DFT results

With r²SCAN, we obtain for In3GaAl2As6 (Pm) a volume of 26 Å^3/atom.

Calculations on fcc copper with PET-OMat-S (machine-learned potential) yield a volume of 12 Å^3/atom. In the lab, it shows a volume of 11.81 Å³/atom (diffraction).

Calculations on Nb3Ta (Fm-3m) with optB88-vdW yield a volume of 18 Å^3/atom.

Calculations on hafnium silicate (Cmmm) with SevenNet-l3i5 (machine-learned potential) yield a volume of 10 Å^3/atom. When HfSiO4 (I41/amd) is measured, the volume is 10.73 Å³/atom (diffraction).

Calculations on CdS4SeZn4 (Cm) with PBE yield a volume of 22 Å^3/atom.

With r2SCAN+SOC, we obtain for GeSi5Sn4 (P1) a volume of 26 Å^3/atom.

Calculations on Co2NiSi6 (Immm) with SevenNet-l3i5 (machine-learned potential) yield a volume of 13 Å^3/atom.

Calculations on GeSi2N4 (Pm) with PET-OMat-S+D3(BJ) (machine-learned potential) yield a volume of 11 Å^3/atom.

With PBE, we obtain for YAuZn4 (P6/mmm) a volume of 18 Å^3/atom.

Calculations on GaInSe2 (P-3m1) with PBE+D3(BJ) yield a volume of 27 Å^3/atom.

Calculations on CdHg2Te5Zn2 (Imm2) with Stillinger-Weber (force field) yield a volume of 32 Å^3/atom.

Calculations on AlAs2Ga (Cm) with MACE-MPA-0 (machine-learned potential) yield a volume of 24 Å^3/atom.